* Nb3Ti3Si2 (space group Pmm2), 1/1 SL: AM05 DOS near EF (about ±0.4 eV) 0.884 states/eV per atom
* Sc6BC (space group P2/m), 1/1 SL: LDA (VWN) (remark: doubtful: the average over energy may be far from the value at the Fermi level itself, and can even change the other way) DOS near EF (about ±0.4 eV) 1.253 states/eV per atom
* AgKBr2 (space group P4/mmm), 1/1 SL: WC theoretical energy gap 0.90 eV
* bcc tantalum metal: rSCAN theoretical energy gap 0.00 eV [measured: band gap 0 eV (a metal, no gap)]
* SnCa6GeO2 (space group P4/mmm), 1/1 SL: HSE06 ΔEf -1.65 eV/atom
* PtPdSi (space group P4/nmm), 1/1 SL: r²SCAN elastic Debye temperature θD 315.1 K
* CoSe (cobalt(II) selenide), nanosheet, bilayer, parallel stacking, Se over Se: optB86b-vdW electron work function 4.54 eV
* SnInPt2Ba2Ge4 (space group P4mm), 1/1 SL: r²SCAN ΔEf -0.67 eV/atom